We ran PBEsol on LaNd2SnO in P4/mmm (+2% biaxial strain in the (001) plane) and found that its length of lattice vector a is 4.956 Å, its length of lattice vector c is 4.936 Å, its density ρ is 7.699 g/cm^3, its mean NN distance is 2.678 Å, its minimum distance from O to its nearest neighbors is 2.468 Å and its longest O–X distance (X = first-shell neighbor) is 2.478 Å.
We ran PET-OMat-S (machine-learned potential) on Cu2HgSnSeTe3 in Ama2 and found that its V/N is 29.7 Å^3/atom.
We ran r2SCAN+rVV10 on the tantalum sulfide TaS2 in Fmm2 (initial structure Fmm2) and found that its E_form is -1.25 eV atom⁻¹. Experimentally, TaS2 (P63/mmc) has a formation enthalpy of -354 kJ/mol, or -1.223 eV/atom (powder, Kubaschewski's thermochemical tables).
We ran HSE06 on moganite (SiO2) in C2/c (-0.8% (010) biaxial strain) and found that its theoretical direct band gap is 8.019 eV. Experimentally, unstrained SiO2 (P42/mnm) has an optical gap of 8.75 eV (single crystal, 290 K, optical absorption threshold).
We ran MACE-MPA-0 (machine-learned potential) on CsLuCl2Br2 in R3m and found that its min. optical phonon freq. at Γ (imag. as negative) is 26.99 1/cm.
When TaNiPd intermetallic in Pmmn is calculated with PET-OMat-S (machine-learned potential) (remark: without LO-TO splitting), the top zone-centre optical mode is 247 1/cm.
When RuZn2Cu4 intermetallic in R3m is calculated with PET-OMat-S (machine-learned potential) (remark: without LO-TO splitting), the top zone-centre optical mode is 246 1/cm.
When the cobalt nickel germanide Co7NiGe4 in C2/m is calculated with HSE06 (remark: doubtful: the cell isn't fully relaxed), the density of states N(E) averaged over approximately EF ± 0.4 eV is 0.253 states/eV per atom, the spin polarization near the Fermi level is -4.72 % and the largest on-site spin moment is 1.951 μB.
We ran PBEsol on MgZnSe2 in R3m (+0.8% biaxial strain in the (10-10) plane) and found that its harmonic mean of the directional hole effective masses is 0.340 m₀, its strain energy per atom is 0.860 meV/atom and its average in-plane stress (tensile positive) is 0.709 GPa.
We ran HSE06 on ordered LiAl0.5Ga0.5Se2 in I-4 and found that its density ρ is 3.802 g/cm^3, its mean NN distance is 2.436 Å, its length of lattice vector a is 5.868 Å, its length of lattice vector c is 10.82 Å and its mean bond length between the Li site and its 4 nearest neighbours is 2.551 Å.
When eta′-Cu6Sn5 is calculated with SG4, the density of states N(E) averaged over approximately EF ± 0.4 eV is 0.327 states/eV per atom.
We ran HSEsol on ZnPtAg3 intermetallic in Cm and found that its density of states N(E) averaged over approximately EF ± 0.4 eV is 0.258 states/eV per atom.
We ran PBEsol+DMFT on Sn3MoSe2Te6 in P3m1 and found that its long-time d-shell moment in the paramagnet (maximum over sites) is 0.242 μB, its largest equal-time local magnetic moment of any d shell is 1.877 μB and its quasiparticle mass enhancement 1/Z is 1.056.
We ran GW (G₀W₀@r2SCAN) on SnPtSSe3 in Pm and found that its theoretical direct band gap is 1.748 eV.
When Rh8Co intermetallic in I4/mmm (under 4 GPa) is calculated with PBEsol+DMFT, the long-time d-shell moment in the paramagnet (maximum over sites) is 0.746 μB, the largest equal-time local magnetic moment of any d shell is 1.697 μB and the quasiparticle mass enhancement 1/Z is 1.381.
We ran HSE06 on Mg3SSe2 in Immm and found that its theoretical Eg is 2.89 eV.